Simulation summary

formula  space group  case  functional  remark  computed band gap [eV]  experiment
argutite (germanium dioxide)  -  -  PBE  doubtful  1.37  band gap 4.6 eV (rutile, single crystal, spectroscopic ellipsometry)
scheelite SrWO4  I41/a  -3% biaxial strain in the (001) plane  r2SCAN  -  4.92  -
α-germanium telluride  R3m  -  PBE  -  0.53  band gap 0.6 eV (distorted rock salt)
scandium tantalate (ScTaO4)  I-4m2  -  r2SCAN  -  3.23  -